We ran DFT (PBEsol) on RbAgCl2 in #123 and found that its Hill shear modulus is 10.12 GPa, its E_VRH is 27.16 GPa, its elastic modulus C11 is 40.89 GPa, its elastic modulus C12 is 32.04 GPa and its elastic modulus C13 is 12.23 GPa.
We ran EAM (force field) on FePd (iron palladium) in #221 (remark: not the ground state) and found that its Hill shear modulus is 42.67 GPa, its E_VRH is 118.2 GPa, its elastic modulus C11 is 186.7 GPa, its elastic modulus C12 is 162.0 GPa, its elastic modulus C44 is 91.29 GPa and its Voigt-Reuss-Hill Poisson ratio ν_VRH is 0.384.
We ran SevenNet-0 (machine-learned potential) on Ce2S2Te in P-3m1 and found that its Hill shear modulus is 19.53 GPa, its E_VRH is 51.72 GPa, its elastic modulus C11 is 75.75 GPa, its elastic modulus C12 is 48.03 GPa, its elastic modulus C13 is 33.32 GPa and its elastic modulus C33 is 65.69 GPa.
We ran MACE-MPA-0 (machine-learned potential) on rock-salt indium nitride and found that its Hill shear modulus is 94.08 GPa, its E_VRH is 238.5 GPa, its elastic modulus C11 is 275.2 GPa, its elastic modulus C12 is 118.7 GPa, its elastic modulus C44 is 106.4 GPa and its Voigt-Reuss-Hill Poisson ratio ν_VRH is 0.267.
We ran MEAM (force field) on bcc niobium and found that its Hill shear modulus is 31.96 GPa, its E_VRH is 90.32 GPa, its elastic modulus C11 is 243.1 GPa, its elastic modulus C12 is 138.1 GPa and its elastic modulus C44 is 22.66 GPa. In the lab, Nb (Im-3m) shows a shear modulus of 37.5 GPa (bcc, polycrystal, 298 K, commercial purity), a Young's modulus of 103 GPa, a C11 of 246 GPa (bcc), a C12 of 135 GPa (single crystal, 300 K) and a C44 of 28.7 GPa (single crystal, 300 K).
When W2MoN3 in #155 (R32-ordered, unlike-pair fraction 58%) is calculated with MACE-MPA-0 (machine-learned potential), the Hill shear modulus is 215.5 GPa, the E_VRH is 559.1 GPa, the elastic modulus C11 is 726.7 GPa, the elastic modulus C12 is 357.8 GPa, the elastic modulus C13 is 252.4 GPa and the elastic modulus C33 is 975.0 GPa.
We ran PET-MAD-S 1.6 (machine-learned potential) on Li2CuTeS3I in Cm and found that its Hill shear modulus is 9.61 GPa and its E_VRH is 26.00 GPa.
When AlY6Li in #187 is calculated with PET-MAD-S 1.6 (machine-learned potential), the Hill shear modulus is 15.20 GPa, the E_VRH is 40.31 GPa, the elastic modulus C11 is 66.21 GPa, the elastic modulus C12 is 32.78 GPa, the elastic modulus C13 is 19.77 GPa and the elastic modulus C33 is 71.05 GPa.
We ran PET-OMat-S (machine-learned potential) on Pd in Fm-3m and found that its Hill shear modulus is 36.21 GPa, its E_VRH is 101.0 GPa, its elastic modulus C11 is 178.4 GPa, its elastic modulus C12 is 149.6 GPa and its elastic modulus C44 is 65.80 GPa. Experimentally, it has a shear modulus of 44 GPa (ultrasonic pulse-echo overlap), a Young's modulus of 117 GPa (99.5% purity), a C11 of 226.1 GPa (single crystal, 300 K), a C12 of 171 GPa (fcc, single crystal) and a C44 of 72 GPa (single crystal).
We ran PET-OMAD-S (machine-learned potential) on sphalerite-type cadmium selenide and found that its Hill shear modulus is 14.54 GPa, its E_VRH is 39.85 GPa, its elastic modulus C11 is 62.04 GPa, its elastic modulus C12 is 45.66 GPa and its elastic modulus C44 is 21.35 GPa. As measured, CdSe (F-43m) has a Young's modulus of 53 GPa (film, on GaSb (211)B substrate, nanoindentation). As measured, CdSe (P63mc) has a shear modulus of 15.3 GPa.
When Ni3Si in Pm-3m is calculated with CHGNet 0.3.0 (machine-learned potential), the Hill shear modulus is 45.66 GPa, the E_VRH is 128.0 GPa, the elastic modulus C11 is 257.8 GPa, the elastic modulus C12 is 196.4 GPa, the elastic modulus C44 is 59.57 GPa and the Voigt-Reuss-Hill Poisson ratio ν_VRH is 0.402. When it is measured, the Young's modulus is 139.3 GPa.
When rhombohedral KNbO3 in R3m is calculated with DFT (LDA), the Hill shear modulus is 61.29 GPa, the E_VRH is 164.2 GPa, the elastic modulus C11 is 279.2 GPa, the elastic modulus C12 is 126.3 GPa and the elastic modulus C13 is 111.8 GPa.